Simulation summary

With GGA-PBEsol, we obtain for PtCu3 (space group Pm-3m) a formation energy per atom of -0.13 eV/atom. Measurements on it find a formation enthalpy of -43.2 kJ/mol.
With PBEsol0, we obtain for cubic RbCl (space group Pm3̄m) a calculated energy band gap of 7.07 eV. In experiments on RbCl (rocksalt, Fm-3m), the band gap is 8.2 eV (80 K, direct, Γ15(3/2)-Γ1 interband threshold, optical absorption).
Calculations on cubic Li₄I₃Cl (space group Pm3̄m) with r²SCAN (remark: doubtful) yield a harmonic mean of the directional hole effective masses of 0.956 m0.
Calculations on orthorhombic In₂GaN₃ (space group Immm) with PET-OMat-S+D3(BJ) (machine-learned potential) yield a bulk modulus B of 179 GPa.